Calculated properties

| Compound | Space group | Case | Theory | Remark | Result | measured |
|---|---|---|---|---|---|---|
| 2H-tungsten diselenide | P63/mmc, No. 194 | +3% shear strain between [1-100] and [0001] | PBE+D3(BJ) | - | mean nearest-neighbour distance 2.534 angstrom; shortest center-to-vertex distance in the W coordination polyhedron 2.533 angstrom; longest W bond length in the first coordination shell 2.538 angstrom | - |
| PbRu2Si | P21, No. 4 | - | PBEsol | - | mean density of states in a window of roughly ±0.2 eV centred on EF 0.652 states/eV per atom | - |
| Ti2SnO6 | C2, No. 5 | - | WC | doubtful | electron effective mass 1.94 m0 | - |
| SiSSe | P3m1, No. 156 | - | PET-OMat-S+D3(BJ) (machine-learned potential) | - | volume per atom 19.8 Å^3/atom | - |
| magnesium titanate (MgTiO3) | R-3, No. 148 | on the lattice of CdTiO3 | r2SCAN | - | minimum optical phonon frequency ω_min at the Γ point (imaginary modes negative) 145.4 1/cm; average electronic part of the relative permittivity 4.296; long-wavelength index of refraction (isotropic average) 2.073; optical birefringence (extraordinary minus ordinary) -0.267 | unstrained MgTiO3 (geikielite (hexagonal), R-3): refractive index 2.19 (mean index) |
| AlGa2N3 | P63mc, No. 186 | - | PBE+D3(BJ) | - | ΔEf -0.90 eV per atom | - |
| ReSnS2Te2 | P-6m2 | - | rSCAN | - | calculated energy band gap 0.00 eV | - |
| TaLi3Te4 | Pm-3m, No. 221 | - | PBEsol | - | ΔEf 0.42 eV per atom | - |
| Al4CuAu | Cccm, No. 66 | +1.2% uniaxial strain along [100] | EAM (force field) | - | strain energy per atom 0.335 meV per atom; uniaxial stress (+ tensile, − compressive) 0.494 GPa | - |
| TaTiSiGe | Cm, No. 8 | +5.4% shear strain between [001] and [010] | r2SCAN | - | calculated energy band gap 0.00 eV | - |
| GeSi3C3Sn | Pm, No. 6 | at 7.5 GPa | LDA | - | longest C bond length in the first coordination shell 1.915 angstrom; volume change -4.487 % | - |
| InTlClBr | P4mm, No. 99 | - | PBEsol | doubtful | directionally averaged hole effective mass (harmonic mean) 0.256 m0 | - |
| Ir2Si | P63/mmc, No. 194 | at 5 GPa | MACE-MPA-0 (machine-learned potential) | without LO-TO splitting | maximum zone-center phonon frequency (no LO-TO splitting) 335 1/cm | - |
| AgAlSSe | R3m | - | LDA | - | unit-cell edge length a 4.003 angstrom; c 19.22 angstrom; mass density 4.594 g/cc; mean nearest-neighbour distance 2.299 angstrom | - |
| nickel monosilicide (NiSi) | Pmmn, No. 59 | - | PBEsol | - | vt (polycrystal) 3.450 km s⁻¹; Debye temperature from elastic wave velocities 512.6 K | NiSi (Pnma): Debye temperature 497 K (single crystal, calorimetric, T^3 term of the low-temperature specific heat) |
| Al2YLaO6 | P4/mmm, No. 123 | - | PBEsol | - | calculated energy band gap 3.05 eV | - |
| SrCa2CrBi3 | Cmce | - | PBE | - | max. atomic spin moment ms 3.270 μB | - |
| L21 GaCrCo2 | - | - | AM05 | - | mean density of states in a window of roughly ±0.2 eV centred on EF 1.091 states/eV per atom; Fermi-surface average of vF 1.225 10⁵ m/s; spin polarisation of the electronic states near the Fermi level 94.07 %; max. atomic spin moment ms 1.401 μB | - |
| Pb4Zr2Sb2O13 | Imm2 | - | PBEsol | - | volume per atom 14.5 Å^3/atom | - |
| ordered Sn0.4Ge0.6S0.2Se0.8 | Cm, No. 8 | +0.5% biaxial strain in the (001) plane | LDA | doubtful: the gap is so narrow that the bands may be crossed or inverted | calculated direct band gap 0.142 eV | - |
| Al3PAs2 | Imm2 | +2% uniaxial strain along [100] | PBE | - | strain energy per atom 2.998 meV per atom; uniaxial stress (+ tensile, − compressive) 2.135 GPa | - |
| L12 GaPt3 | - | +0.75% uniaxial strain along [111] | PET-OMat-S (machine-learned potential) | - | strain energy per atom 0.614 meV per atom; uniaxial stress (+ tensile, − compressive) 1.684 GPa | - |
| WMoS2Te2 | P-6m2 | - | rVV10 | - | bulk modulus K 50 GPa | - |
| MoW2TaP4 | Cm, No. 8 | +1.6% biaxial strain in the (001) plane | PBEsol | - | volume per atom 14.8 Å^3/atom | - |
| TiZr5N6 | C2/m, No. 12 | +3% uniaxial strain along [001] | PET-OMat-S (machine-learned potential) | - | strain energy per atom 9.648 meV per atom; uniaxial stress (+ tensile, − compressive) 8.803 GPa | - |
| InAlO3 | R3c | +1% biaxial strain in the (0001) plane | PBE0@PBE | - | calculated energy band gap 4.42 eV | - |
| ordered Mg0.2Zn0.8O | P63mc, No. 186 | - | SevenNet-l3i5 (machine-learned potential) | - | ΔEf -1.68 eV per atom | - |
| Sn2AsI | Pmc21, No. 26 | - | LDA | - | mean density of states in a window of roughly ±0.2 eV centred on EF 0.215 states/eV per atom | - |
| Cu2LaBaO6 | P4/mmm, No. 123 | - | PBE | - | mass density 6.841 g/cc; mean nearest-neighbour distance 2.118 angstrom; unit-cell edge length a 3.923 angstrom; c 7.874 angstrom; average distance from the Cu site to its 6 nearest neighbors 1.970 angstrom | - |
| ordered Ba2PCl0.2Br0.8 | R-3m, No. 166 | - | r²SCAN+rVV10 | - | calculated energy band gap 1.33 eV | - |
| GaAuLi2 | F-43m, No. 216 | at 15 GPa | LDA | - | volume per atom 12.2 Å^3/atom | GaAuLi2 (F-43m) at ambient pressure: volume 14.81 Å³/atom (diffraction) |
| lead metaantimonate (PbSb2O6) | R3, No. 146 | - | SevenNet-l3i5 (machine-learned potential) | - | volume per atom 15.2 Å^3/atom | PbSb2O6 (P-31m): volume 14.49 Å³/atom (diffraction) |